Simulation summary

Crystal; Symmetry; Case; Method; Remark; Result; experimental value
cubic Sb2Pb2O7; -; uniaxial strain ∥ [110]: +1%; PBE; doubtful: the cells may differ in a second way, such as a distortion that only some of them made, so their differences needn't come from the stated change; density of states within about 0.4 eV of the Fermi level 0.212 states/eV per atom; -
C-type La2O3; -; -; PBEsol; -; volume 17.9 Å³ per atom; volume = 18.62 Å³/atom (diffraction)
ordered InSe0.5S0.5; -; freestanding sheet, biaxial in-plane strain ε = +1.2%; HSE06; doubtful; ionization potential 6.73 eV; -
Ba2AlNbO6; No. 123; -; GW (G₀W₀@PBE); -; calculated smallest direct gap 2.319 eV; -
Sr2SnTiO6; No. 123; initial space group P4mm; PBEsol; -; energy of formation -2.77 eV per atom; -
BaSn2PAs; No. 99; P = 3 GPa; r2SCAN; -; calculated band gap 0.00 eV; -
Ti8CN3; No. 10; P = 12 GPa; LAK; -; density of states within about 0.4 eV of the Fermi level 0.439 states/eV per atom; -
SrSnS3; No. 160; -; PBE; -; mean electron mass 0.25 electron masses; -
wurtzite ZnO; No. 186; under biaxial strain of -1.5% in the (0001) plane; PBEsol; -; "energy relative to the unstrained cell 4.292 meV/atom; mean in-plane stress, positive in tension -3.210 GPa"; -
LaAlTa2O8; C2; -1% biaxial strain in the (100) plane; PBE; doubtful; hole mass (harmonic mean over directions) 1.639 m_e; -
MoSnS4; P-6m2; -; rVV10; without LO-TO splitting; top optical phonon 398 cm⁻¹; -
PbSi3C4; No. 156; -; GFN1-xTB (tight binding); -; calculated band gap 1.93 eV; -